F3RbSn (space group R-3), (0001) surface plane by DD-RSH-CAM, as a correction to r²SCAN+rVV10 (remark: about 0.8 eV less on a face of like energy) => EA (DD-RSH-CAM) -0.13 eV, DD-RSH-CAM ionization potential of the most stable surface 6.81 eV
CuAu-I ordered As2GaIn (space group P-4m2), (1 0 0) surface plane by DD-RSH-CAM, as a correction to r²SCAN+rVV10 => EA (DD-RSH-CAM) 4.35 eV, DD-RSH-CAM ionization potential of the most stable surface 5.15 eV
B2MgO6Sn (space group R-3), (10-14) surface plane by DD-RSH-CAM, as a correction to r²SCAN (remark: about 0.5 eV less on a face of like energy) => EA (DD-RSH-CAM) 2.50 eV, DD-RSH-CAM ionization potential of the most stable surface 10.43 eV
BaC2N2S2 (space group C2/c), (1 0 0) surface plane by DD-RSH-CAM, as a correction to r²SCAN => EA (DD-RSH-CAM) 1.47 eV, DD-RSH-CAM ionization potential of the most stable surface 8.25 eV
CaO5SiSn (space group C2/c), (1 0 0) surface plane by DD-RSH-CAM, as a correction to r²SCAN => EA (DD-RSH-CAM) 1.94 eV, DD-RSH-CAM ionization potential of the most stable surface 9.23 eV
InO3Sb (space group R-3), (0001) surface plane by DD-RSH-CAM, as a correction to r²SCAN+rVV10 => EA (DD-RSH-CAM) 2.88 eV, DD-RSH-CAM ionization potential of the most stable surface 4.75 eV
wurtzite GaN (space group P63mc), (10-10) surface by DD-RSH-CAM, as a correction to r²SCAN+rVV10 => EA (DD-RSH-CAM) 3.02 eV, DD-RSH-CAM ionization potential of the most stable surface 6.71 eV; vs experimental value: electron affinity 4.06 eV ((10-10) face, scanning tunnelling spectroscopy in vacuum); GaN (P63mc): ionisation energy 7.5 eV (p-type; sum of electron affinity and band gap)
Ag2BInS4 (space group I-4), (1 0 1) surface plane by DD-RSH-CAM, as a correction to r²SCAN+rVV10 (remark: from the mean of two faces 0.3 eV apart) => EA (DD-RSH-CAM) 3.92 eV, DD-RSH-CAM ionization potential of the most stable surface 6.48 eV